Calculated properties

Zr3AlN in Cmcm was studied in DFT-r2SCAN, where its bulk modulus equals 146 GPa.
Within DFT-r2SCAN, CaHfIr in P4/nmm is found to have a bulk modulus of 73 GPa.
Within DFT-r2SCAN, Ba3CdNb2O9 in P-3m1 is found to have a bulk modulus of 141 GPa.
YInSe₂ in R3̄m, No. 166 was studied in r2SCAN+rVV10, where its bulk modulus equals 43 GPa.
Within DFT-r2SCAN, Sc₅Sb₄S in I4/mmm, No. 139 is found to have a bulk modulus of 73 GPa.
Re₇B₃ in P6₃mc, No. 186 was studied in DFT-r2SCAN, where its bulk modulus equals 389 GPa. Experiment gives it a bulk modulus of 390 GPa (high-pressure X-ray diffraction).
Within DFT-r2SCAN, K3GaS3 in P21/c is found to have a bulk modulus of 23 GPa.
Within DFT-r2SCAN, Sr₂Zn₂Al in Immm, No. 71 is found to have a bulk modulus of 34 GPa.
Ca₂PCl in R3̄m, No. 166 was studied in r2SCAN+rVV10, where its bulk modulus equals 41 GPa.
β-Mn-type Mo₃Al₂C was studied in DFT-r2SCAN, where its bulk modulus equals 232 GPa. Experimentally, it has a bulk modulus of 221 GPa.
Within DFT (LDA), pentamagnesium digallide in Ibam, No. 72 is found to have a bulk modulus of 51 GPa.
Zn₂SnSiP₄ in I4̄, No. 82 was studied in DFT-r2SCAN, where its bulk modulus equals 82 GPa.